1. Al$_{4}$AuNiSr$_{2}$ (space group Amm2, No. 38), (001)-plane biaxial strain: -3%: MACE-MPA-0 (machine-learned potential) atomic volume 21.2 A^3/atom
2. In$_{2}$AlCu$_{3}$Ag$_{6}$ (space group C2/m, No. 12): PBEsol atomic volume 15.9 A^3/atom
3. Sn$_{3}$MgPbSe$_{2}$Te$_{3}$ (space group Amm2, No. 38): PBEsol atomic volume 28.7 A^3/atom
4. Cu$_{5}$AgP (space group P4/mmm, No. 123): LDA atomic volume 12.5 A^3/atom
5. Ni2AuZn (space group P4/mmm), at 5 GPa: HISS (remark: doubtful: the cell isn't fully relaxed) atomic volume 13.5 A^3/atom
6. FeZr$_{6}$Sb$_{2}$ (space group P$\bar{6}$2m, No. 189): PBEsol atomic volume 20.6 A^3/atom
7. Sr2Ni2SnSi3 (space group Cm): r²SCAN atomic volume 19.7 A^3/atom
8. C52H46S4 (space group P-1): LDA atomic volume 9.6 A^3/atom
9. GaPt$_{2}$Mg (space group Fm$\bar{3}$m, No. 225): r²SCAN atomic volume 15.0 A^3/atom
10. AuHf$_{3}$N (space group Pm$\bar{3}$m, No. 221), (110)-plane biaxial strain: -1%: OFR2 atomic volume 16.4 A^3/atom
11. SnGe$_{2}$S$_{3}$ (space group P2$_{1}$/m, No. 11): r2SCAN+rVV10 atomic volume 22.8 A^3/atom
12. C$_{9}$H$_{3}$BCl$_{4}$F$_{2}$N$_{2}$ (space group P$\bar{1}$, No. 2), 3 GPa: HSE06+D3(BJ) atomic volume 11.7 A^3/atom; vs expt.: C9H3BCl4F2N2 (P-1) at ambient pressure: volume 13.74 Å³/atom (90 K, diffraction)
13. ScSiSe3 (space group P-31m): PET-OMAD-S+D3(BJ) (machine-learned potential) atomic volume 22.1 A^3/atom
14. ReWS$_{2}$Te$_{2}$ (space group P$\bar{3}$m1, No. 164): rev-vdW-DF2 atomic volume 21.0 A^3/atom
15. tantalum (space group Fd$\bar{3}$m, No. 227): TM atomic volume 18.5 A^3/atom; vs expt.: Ta (P-421m): volume 18.44 Å³/atom (295 K, diffraction)
16. Sr2CrTaO6 (space group P4/mbm), no spin: PBEsol atomic volume 11.8 A^3/atom
17. In$_{2}$IrCa (space group Cmcm, No. 63): optPBE-vdW atomic volume 23.0 A^3/atom
18. C$_{4}$H$_{10}$Cl$_{2}$N$_{10}$Zn (space group C2/c, No. 15), (001)-plane biaxial strain: +2.4%: PET-MAD-S 1.6+D3(BJ) (machine-learned potential) atomic volume 11.1 A^3/atom; vs expt.: unstrained C4H10Cl2N10Zn (C2/c): volume 11.06 Å³/atom (120 K, diffraction)
19. MoSrPO$_{2}$ (space group P4/mmm, No. 123), 16 GPa: PET-MAD-S 1.6 (machine-learned potential) atomic volume 14.3 A^3/atom
20. CoAl6Ge2 (space group P-6), -1.5% uniaxial strain along [11-20]: MACE-MPA-0 (machine-learned potential) atomic volume 16.5 A^3/atom
21. SrNa$_{4}$Te$_{2}$F$_{2}$ (space group P4/mmm, No. 123): rev-vdW-DF2 atomic volume 31.8 A^3/atom
22. Ta$_{3}$B$_{2}$ (space group P4/mbm, No. 127): MACE-MPA-0 (machine-learned potential) atomic volume 12.7 A^3/atom
23. Ge$_{20}$H$_{46}$N$_{2}$O$_{2}$Zn$_{2}$ (space group P$\bar{1}$, No. 2): r2SCAN+D3(BJ) atomic volume 14.1 A^3/atom
24. Cr7Ge (space group Pm-3), -2% biaxial strain in the (111) plane: PET-OMat-S (machine-learned potential) atomic volume 11.6 A^3/atom